Computed values

Crystal; Space group; Case; Theory; Remark; Result; observed
Cd3Hg2S2Te3; Imm2, No. 44; -; Stillinger-Weber (force field); -; frequency of the lowest Γ-point optical mode (negative values denote imaginary frequencies) 38.36 1/cm; -
YCaC4; Cmmm, No. 65; -; PBEsol+SOC; -; density of electronic states g(E) within roughly 0.2 eV on either side of the Fermi level 0.151 states/eV per atom; -
FeB-type HfSi; Pnma; at 5 GPa; PBEsol; -; volume per atom 16.2 Å3/atom; HfSi (Pnma) at ambient pressure: volume 16.97 Å³/atom (diffraction)
Ta3NbAs4S4; Pm; -; r2SCAN; -; density of electronic states g(E) within roughly 0.4 eV on either side of the Fermi level 0.587 states/eV per atom; -
AgZn2AlS4; I-42m; -; LMBJ; doubtful; direction-averaged hole mass m_h (harmonic mean) 2.474 m₀; -
AgKN2S6; R3m, No. 160; -; SOGGA; -; volume per atom 19.7 Å3/atom; -
AlSiO3; P-31m, No. 162; -; PBEsol; without LO-TO splitting; highest phonon wavenumber at q = 0 (without LO–TO splitting) 906 1/cm; -
Cd3Pt; C2/m, No. 12; -; MACE-MPA-0 (machine-learned potential); -; volume per atom 19.4 Å3/atom; -